Calculated properties

K$_{2}$ZrO$_{3}$ (potassium zirconium oxide) (Pnma, #62) / DFT-r2SCAN / magnetization M: 0.00 μB per atom
Sc$_{2}$Si$_{3}$ (scandium silicide) (Fdd2, #43), (010) face / DFT-r2SCAN / vacuum work function: 3.62 eV
ZnGa2GeN4 (I-42m) / DD-r2SCANH with spin-orbit coupling / theoretical E$_{gap}$: 3.48 eV [experimental value: ZnGa2GeN4 (alloy, P63mc): band gap = 3.02 eV]
rosenhahnite (Ca$_{3}$Si$_{3}$O$_{8}$(OH)$_{2}$) / DFT-HSE06 / theoretical direct band gap: 6.76 eV
In2TeSe4 (I4/m) / r2SCAN+rVV10 / mean atomic volume: 28.6 Å³/atom
intermetallic Ca$_{2}$Rh$_{3}$Al (R$\bar{3}$m, #166) / DFT-r2SCAN / shear modulus: 46 GPa / E: 122 GPa
intermetallic Mg$_{2}$ZrSn (P4/nmm, #129) / r2SCAN+rVV10 / magnetization M: 0.00 μB per atom
ilmenite CdTiO$_{3}$ (R$\bar{3}$, #148) / DFT-HSE06 / lattice thermal conductivity along the a axis at 300 K from the Boltzmann transport equation with HSE06: 5.91 W/(m·K) / BTE-calculated LTC along the b axis at 300 K using HSE06: 5.91 W/(m·K) / HSE06 lattice thermal conductivity κ$_{lat}$ in the c direction at 300 K from the phonon Boltzmann equation: 4.94 W/(m·K) / phonon MFP at 50% of cumulative κ$_{L}$ at 300 K from the HSE06 Boltzmann transport equation: 47.2 nm / mean phonon thermal conductivity κ$_{ph}$ at 300 K for isotopically pure material (Boltzmann transport, HSE06): 5.63 W/(m·K) / fractional four-phonon scattering rate Γ$_{4}$/Γ$_{tot}$ of heat-carrying phonons at 300 K from the HSE06 Boltzmann transport equation (BTE): 7.9 %
SnW$_{2}$O$_{8}$ (tin tungsten oxide) (P2/c, #13) / Boltzmann equation in the hybrid HSE06 / relative coherence contribution to the lattice thermal conductivity at 300 K (HSE06): 3.59 % / κ$_{L}$ anisotropy (max/min) at 300 K from the HSE06 phonon BTE: 1.39 / LTC in the most thermally resistive direction at 300 K from the phonon Boltzmann equation at the HSE06 level: 7.66 W/(m·K) / mode-averaged phonon linewidth normalized by frequency at 300 K with the HSE06 hybrid functional: 1.4 % / direction-averaged lattice thermal conductivity κ$_{lat}$ at 300 K from the HSE06 phonon BTE: 8.90 W/(m·K)
thortveitite-type Y$_{2}$Si$_{2}$O$_{7}$ / DFT-r2SCAN / compression modulus: 148 GPa [experimental value: Y2Si2O7 (γ, P21/c): bulk modulus = 112 GPa (ceramic)]
AgScO$_{2}$ (silver scandium oxide) (P6$_{3}$/mmc, #194) / DFT-r2SCAN / lattice thermal conductivity along the a axis at 300 K from the Boltzmann transport equation with r2SCAN: 20.81 W/(m·K) / κ$_{ph}$(300 K) parallel to b from the Peierls–Boltzmann equation at the r²SCAN level: 20.81 W/(m·K) / lattice thermal conductivity κ$_{L}$ in the c direction at 300 K from the phonon BTE with the r2SCAN functional: 34.96 W/(m·K) / phonon mean free path at 50% cumulative lattice thermal conductivity at 300 K (BTE, r2SCAN): 59.2 nm / isotopically pure average lattice thermal conductivity at 300 K (r2SCAN, BTE): 25.67 W/(m·K) / four-phonon (4ph) share of scattering among the phonons responsible for heat transport at 300 K from the Peierls–Boltzmann equation in r2SCAN: 12.7 %
NbMoB$_{2}$ (niobium molybdenum boride) (Amm2, #38) / DFT-r2SCAN / E$_{form}$: -0.69 eV per atom
intermetallic CaY$_{3}$Ag$_{4}$ (P4/mmm, #123) / r2SCAN+rVV10 / mean atomic volume: 23.6 Å³/atom
Sc$_{2}$SnTe$_{4}$ (scandium tin telluride) (Pnma, #62), temperature: 300, bands: hse06, carriers: holes, doping: 19 / perturbation theory (r2SCAN) / electronic relative permittivity ε$_{el}$ provided to AMSET: 13.4
beta-Mg$_{2}$Si / r2SCANh / electronic part of the relative permittivity (ε$_{el}$): 12.11 / lowest Γ-point optical vibrational wavenumber: 266 cm^-1 / max. Gamma-point phonon frequency (incl. LO/TO splitting): 358 cm^-1 [experimental value: electronic permittivity = 13.3]
Ti2Ge (P63/mmc) / DFT-r2SCAN / compression modulus: 137 GPa